Computed values

beta-InSe [P63/mmc], started as P63/mmc by rVV10 -> incompressibility 28 GPa; vs experimental value: InSe (γ, R3m): bulk modulus = 24 GPa (single crystal, single-crystal XRD)
ZnIn2Se4 [R3m, No. 160] by r2SCAN0 -> theoretical direct band gap 1.566 eV; vs experimental value: ZnIn2Se4 (alloy, I-42m): smallest direct gap = 1.82 eV
CoPtNi2Si4 [I4mm, No. 107] by DFT (PBEsol) -> incompressibility 179 GPa
cubic antiperovskite Sr3SnO, under biaxial strain of -3% in the (001) plane by TPSS -> theoretical band-gap energy 0.00 eV
FePd7 [I4/mmm] by PBEsol+DMFT -> theoretical band-gap energy 0.00 eV
ZnPd2In [P4/mmm] by GAM -> frequency of the lowest Γ-point optical mode (negative values denote imaginary frequencies) 116.6 cm-1
Cu3Bi [I4/mmm, No. 139] by r2SCAN meta-GGA -> formation enthalpy 0.31 eV atom⁻¹
Fe7Rh3PdNi3 [P4mm], on the lattice of Fe7Co3PdNi3 by r2SCAN meta-GGA (remark: doubtful: it relaxed to a cell whose proportions differ from the given one's by over 8%) -> DOS within ~0.4 eV of EF 0.865 states/eV per atom, spin polarisation near the Fermi level -66.35 %, highest spin magnetic moment among all atomic sites 3.266 μ_B
Rb2CdGeSe4 [I-4, No. 82] by DFT (PBEsol) -> CBM effective mass 0.27 m0
C6H4Br2S [P2_1/c, No. 14], at 0.5 GPa by HSE06+D3 -> theoretical band-gap energy 3.58 eV
C3F5AuClN [P2_1/m, No. 11] by optB88-vdW (remark: doubtful) -> harmonic mean of the directional hole effective masses 5.904 m0
ordered Ga0.875Al0.125Te0.25Se0.75 [P3m1, No. 156] by r2SCAN+D3(BJ) -> harmonic mean of the directional hole effective masses 0.342 m0
MnMoP2 [P6_3/mmc, No. 194] by DFT (PBEsol) -> formation enthalpy -0.69 eV atom⁻¹
ordered Sr0.5Ca0.5MgAg2 [Pmm2, No. 25], under biaxial strain of -1.2% in the (010) plane by DFT (PBEsol) -> DOS within ~0.2 eV of EF 0.456 states/eV per atom, E_strain 1.565 meV per atom, mean in-plane stress σ∥ (positive = tensile) -0.788 GPa
Cu6InSn [P-6m2, No. 187] by optPBE-vdW -> DOS within ~0.2 eV of EF 0.312 states/eV per atom
Pb2SnSiAs4 [I-4] by r2SCAN meta-GGA (remark: doubtful) -> harmonic mean of the directional hole effective masses 0.513 m0
Ba2PtHgN [P4/mmm, No. 123] by r2SCAN meta-GGA -> volume per atom 26.5 Å^3/atom
HgGaAlSe3Te [P1, No. 1] by N12 -> formation enthalpy -0.47 eV atom⁻¹
K2MgIBr3 [Immm, No. 71], at 1.5 GPa by HSE06 hybrid DFT -> theoretical direct band gap 4.964 eV
GdOCl [P4/nmm, No. 129], uniaxial strain ∥ [001]: +3%, transverse dimensions constant by DFT (PBEsol) -> mean nearest-neighbour distance 2.538 Å, shortest Cl–neighbor distance in the first coordination shell 3.076 Å, maximum distance from Cl to its first-shell neighbors 3.903 Å
Sr3Mg3SeTeS4 [C2, No. 5] by HSE06 hybrid DFT -> volume per atom 24.3 Å^3/atom
Rb2SrSn2S4 [C2/m, No. 12], under biaxial strain of +1% in the (001) plane by r2SCAN meta-GGA -> volume per atom 31.0 Å^3/atom
Ti9O17 [P-1, No. 2], under biaxial strain of +2% in the (010) plane by DFT-LDA -> DOS within ~0.4 eV of EF 0.539 states/eV per atom
Co3Zn2Pb [P-3m1] by r2SCAN meta-GGA -> volume per atom 13.1 Å^3/atom
Zr2SiC [P6_3/mmc, No. 194] by r2SCAN meta-GGA -> volumetric mass density 5.697 g/cc, mean nearest-neighbour distance 2.445 Å, a-axis lattice constant 3.323 Å, c-axis length 13.56 Å, mean bond length between the Si site and its 12 nearest neighbours 3.084 Å
Pd3Ni5 [P4/mmm] by BEEF-vdW -> DOS within ~0.2 eV of EF 1.606 states/eV per atom, spin polarisation near the Fermi level -78.15 %, highest spin magnetic moment among all atomic sites 0.795 μ_B, magnetocrystalline anisotropy energy E_MCA (positive favors an easy axis) 0.013 meV per atom, K_MCA (> 0 for an easy axis) 0.166 MJ/m³, orbital contribution to the magnetic moment of the most magnetic element 0.072 μ_B
Cr5Se4 [I4/m, No. 87] by r2SCAN meta-GGA (remark: doubtful: a missing or small moment may come from starting with too little spin, or none) -> volumetric mass density 6.609 g/cc, mean nearest-neighbour distance 2.445 Å, a-axis lattice constant 8.917 Å, c-axis length 3.640 Å, mean first-shell distance at the Cr site 2.475 Å
Ag2Ni5 [I4/mmm] by r2SCAN+rVV10 -> net magnetization 0.50 Bohr magnetons per atom
CoPt2Cu [P4/mmm, No. 123] by HSE06 hybrid DFT -> net magnetization 0.67 Bohr magnetons per atom
Heusler MnNi2Sb [Fm-3m], +1% uniaxial strain along [001] by PET-OMat-S (machine-learned potential) -> volume per atom 13.9 Å^3/atom; vs experimental value: unstrained MnNi2Sb (Fm-3m): volume = 13.50 Å³/atom (diffraction)
L12 Fe3Ga, uniaxial strain ∥ [111]: -2.25%, transverse dimensions constant by DFT (PBEsol) -> orbital contribution to the magnetic moment of the most magnetic element 0.057 μ_B, E_strain 7.600 meV per atom, axial stress under uniaxial loading (tensile positive) -8.909 GPa
CdIrF6 [R-3] by optB86b-vdW (remark: doubtful: it includes the strain energy of another functional's geometry) -> formation enthalpy -1.79 eV atom⁻¹